At the GGA-PBE level, La5CoPb3 (space group No. 193) shows a net moment of 0.00 μB/atom.
According to HSE, PtZn2Ge (space group No. 194) ((0001) in-plane biaxial strain of +3%) has a density of states within about 0.2 eV of the Fermi level of 0.131 states/eV per atom.
At the LDA level, Hf4SnS6Se4 (space group P3m1) (at 0.5 GPa) shows a calculated smallest direct gap of 1.173 eV.
At the r²SCAN+D3(BJ) level, C2H5N11O2 (space group No. 2) (at a pressure of 4.5 GPa) shows a volume of 8.6 Å³/atom. Experimentally, C2H5N11O2 (P-1) at ambient pressure has a volume of 10.44 Å³/atom (153 K, diffraction).
According to v2-sregTM, HfMo2CrN4 (space group No. 156) has a density of states within about 0.2 eV of the Fermi level of 0.463 states/eV per atom, a spin polarisation near the Fermi level of 4.47 % and a largest spin moment on one atom of 2.407 μB.
At the GGA-PBEsol level, MoCoNi2Si5 (space group Imm2) (+2% biaxial strain in the (100) plane) shows a volume of 13.6 Å³/atom.
According to r²SCAN, mercury oxide (HgO) (space group No. 216) has a calculated band gap of 0.00 eV. Measurements on HgO (montroydite, Pnma) find a band gap of 1.9 eV.
According to BEEF-vdW, KYZnCl6 (space group No. 149) has a lowest optical phonon at the zone centre (negative if imaginary) of 48.74 cm⁻¹.
According to GAM, Nd3Pt2In3 (space group No. 189) has a spin polarisation near the Fermi level of 83.77 % and a largest spin moment on one atom of 3.528 μB.
According to r²SCAN, BaSr2CaMg4Co4Sn8 (space group No. 139) (in the unit cell of BaSr2CaMg4Co4Ga8) has a mean distance to the nearest neighbour of 2.524 Å and a mean distance from the Sn site to its 2 nearest neighbours of 2.320 Å.
At the r²SCAN level, Sn4HgSe2Te3 (space group R3m) shows an energy of formation of -0.26 eV/atom.
At the SOGGA level, Cu2MoI6 (space group No. 148) shows a density of states within about 0.2 eV of the Fermi level of 0.575 states/eV per atom, a spin polarisation near the Fermi level of 88.38 % and a largest spin moment on one atom of 1.842 μB.